We ran BLYP on NbFeSb in F-43m and found that its aggregate shear modulus is 67.8 GPa, its Young's modulus (isotropic average) is 176 GPa, its isotropic transverse contraction ratio is 0.298, its elastic modulus C11 is 269 GPa, its elastic modulus C12 is 82.9 GPa and its elastic modulus C13 is 82.9 GPa.
When cubic boron monophosphide is calculated with optB86b-vdW, the aggregate shear modulus is 162 GPa, the Young's modulus (isotropic average) is 364 GPa, the isotropic transverse contraction ratio is 0.128, the elastic modulus C11 is 339 GPa, the elastic modulus C12 is 75.2 GPa and the elastic modulus C13 is 75.2 GPa. Measurements on it find a shear modulus of 157 GPa (polycrystal, derived from nanoindentation modulus and X-ray bulk modulus), a Young's modulus of 324 GPa, a Poisson's ratio of 0.19, a C11 of 315 GPa (293 K) and a C12 of 100 GPa (293 K).